Computed values

Formula	Space group	System	Theory	Result	expt.
magnesium aluminate spinel	-	neutral oxygen monovacancy, 28-atom supercell, elemental reference states	MACE-MPA-0 (machine-learned potential)	formation energy 8.05 eV	-
SbTaSe4	Cm	2D sheet, 1-layer slab	PBE+D3(BJ)	mean distance to the nearest neighbour 2.628 Å; height between the outermost atoms 3.416 Å; lattice constant a 3.527 Å; lattice constant b 6.655 Å	-
w-BN	P63mc	(11-20) surface, 7.6 Å film	PBEsol	surface energy 2.56 J/m²	-
SrSi2-type barium disilicide	-	-	PBE	volume 25.6 Å³ per atom	BaSi2 (P-3m1): volume = 25.20 Å³/atom (diffraction)